Simulation summary

- CuInS<sub>2</sub> (space group P3m1): PET-OMAD-S (machine-learned potential) energy of formation -0.43 eV/atom; vs experimental value: CuInS2 (I-42d): formation enthalpy -221.7 kJ/mol, or -0.5744 eV/atom
- GeSSe (space group P3m1): PBEsol+D3 volume 20.1 Å³/atom
- O<sub>4</sub>TaTl<sub>3</sub> (space group I-43m): r2SCAN density 8.803 g/cm³, mean distance to the nearest neighbour 2.219 Å, lattice constant a 6.866 Å, mean distance from the O site to its first shell of neighbours 1.866 Å
- As<sub>2</sub>BGa (space group R3m), under biaxial strain of +1.6% in the (0001) plane: PBEsol volume 18.4 Å³/atom
- cassiterite (O<sub>2</sub>Sn), under biaxial strain of -1.6% in the (001) plane: HSE06@PBE theoretical smallest direct gap 2.865 eV; vs experimental value: unstrained O2Sn (P42/mnm): band gap 3.5 eV (approximate)
- BInPSb (space group P3m1): PET-OMAD-S (machine-learned potential) bulk modulus 74 GPa
- hexagonal close-packed Mg, under biaxial strain of +1.5% in the (0001) plane: MEAM (force field) volume 23.7 Å³/atom; vs experimental value: unstrained Mg (P63/mmc): volume 23.24 Å³/atom (diffraction)
- half-Heusler PtSbSc: PBEsol bulk modulus 126 GPa
- MgS (space group P6<sub>3</sub>mc): PBEsol volume 22.5 Å³/atom; vs experimental value: MgS (Fm-3m): volume 17.61 Å³/atom (diffraction)
- MgSe<sub>3</sub>Ti (space group R-3): PBE hole mass (harmonic mean over directions) 0.314 m_e, shear modulus (Hill average) 26.35 GPa, Young's modulus (Hill average) 68.77 GPa, elastic constant C11 96.84 GPa, elastic constant C12 40.37 GPa
- rutile-type F<sub>2</sub>Zn: PBEsol lattice constant a 4.711 Å, lattice constant c 3.132 Å, density 4.939 g/cm³, mean distance to the nearest neighbour 2.023 Å, shortest distance from F to its first shell of neighbours 2.023 Å, longest distance from F to its first shell of neighbours 2.041 Å; vs experimental value: a = 4.703, c = 3.133 Å (tetragonal), density 4.84 g/cm³ (tetragonal)
- Ga2Ge (space group I4/mcm): PBE (remark: doubtful: it includes the strain energy of another functional's geometry) energy of formation 0.13 eV/atom
- O3-NaO<sub>2</sub>Rh (space group R-3m): PET-OMAD-S (machine-learned potential) shear modulus (Hill average) 67.67 GPa, Young's modulus (Hill average) 171.8 GPa, elastic constant C11 270.6 GPa, elastic constant C12 97.92 GPa, elastic constant C13 70.71 GPa, elastic constant C33 152.0 GPa
- PbFCl-type CaClF: WC (remark: doubtful) hole mass (harmonic mean over directions) 1.478 m_e
- wurtzite BeO, under biaxial strain of -1.5% in the (0001) plane: HSE06@PBE theoretical smallest direct gap 9.756 eV; vs experimental value: unstrained BeO (P63mc): band gap 10.5 eV (300 K, average over anisotropy)
- AgCu2Al (space group P-6m2): r2SCAN theoretical band gap 0.00 eV
- β-CSi, under 6 GPa pressure: GFN1-xTB (tight binding) volume 11.0 Å³/atom; vs experimental value: CSi (F-43m) at ambient pressure: volume 10.35 Å³/atom (diffraction)
- L12 Pd<sub>3</sub>Sc (space group Pm-3m): LDA (VWN) density of states within about 0.2 eV of the Fermi level 0.657 states/eV per atom, mean Fermi velocity 3.705 10⁵ m/s
- CaAuAs (space group F-43m): PET-OMAD-S (machine-learned potential) volume 22.7 Å³/atom
- CsAu (space group Pm-3m), -0.5% biaxial strain in the (001) plane: PBEsol longitudinal speed of sound in a polycrystal 1.872 km/s, transverse speed of sound in a polycrystal 1.041 km/s, elastic Debye temperature 105.0 K; vs experimental value: unstrained CsAu (CsCl type, Pm-3m): Debye temperature 72 K (4.2 K, from recoil-free fraction relative to metallic Au, at 1 bar, 197Au Mössbauer spectroscopy)
- 4H-Ag, under biaxial strain of -3% in the (0001) plane: r2SCAN theoretical band gap 0.00 eV; vs experimental value: unstrained Ag (Fm-3m): band gap 0 eV (a metal, no gap)
- w-AlN, [11-20] axis strained uniaxially by +3%: PBEsol volume 10.6 Å³/atom; vs experimental value: unstrained AlN (P63mc): volume 10.43 Å³/atom (diffraction)
- epsilon-TiH2 (space group I4/mmm): LDA bulk modulus 159 GPa; vs experimental value: bulk modulus 142 GPa (powder, synchrotron X-ray diffraction to 90 GPa)
- Pd (space group Fm-3m): PBE volume 15.4 Å³/atom; vs experimental value: volume 14.75 Å³/atom (diffraction)